DFT results

With vdW-DF-cx, we obtain for rhombohedral lanthanum gallium oxide (started as R-3c) a theoretical band gap of 3.48 eV. Experimentally, LaGaO3 (Pnma) has a band gap of 4.4 eV.
Calculations on bismuth tetrathiophosphate (I-4, no. 82) with WC yield a theoretical band gap of 0.86 eV.
Calculations on aluminum orthoniobate (P-4m2, no. 115) (at 5 GPa) with GGA-PBEsol yield a theoretical band gap of 2.29 eV.
With HSE06@PBE, we obtain for BeTeO4 (I-4, no. 82) a theoretical band gap of 4.74 eV.
With HSE, we obtain for GaTiLa2O6 (P4/mmm, no. 123) (at 15 GPa) a theoretical band gap of 0.00 eV.
Calculations on Cd2ZnS2Se (Imm2) with HSE06@PBE yield a theoretical band gap of 2.08 eV.
Calculations on InB2P3 (Fmm2, no. 42) with r2SCAN+rVV10 yield a theoretical band gap of 0.00 eV.
Calculations on a free-standing 2D crystal of SnBrI with r²SCAN yield a theoretical band gap of 2.52 eV.